Calculated properties

[DFT-PBEsol] palladium (Pd), (001) face, 11.6 Å film: surface energy = 1.93 J/m2; vs experiment: Pd (fcc, Fm-3m): mean surface energy 2.1 J/m²
[DFT-PBEsol] In3GaSb4 in Amm2: calculated band gap = 0.00 eV
[DFT (LDA)] CdTiCl6 in C2 (remark: without LO-TO splitting): highest zone-center phonon frequency = 334 cm-1
[WC] L12-ordered Fe3Pt: density of states within about 0.2 eV of the Fermi level = 1.240 states/eV per atom, mean Fermi velocity = 3.083 10⁵ m/s, spin polarisation near the Fermi level = -24.25 %, largest spin moment on one atom = 2.461 μB; vs experiment: ordered moment 2.7 μB (for Fe)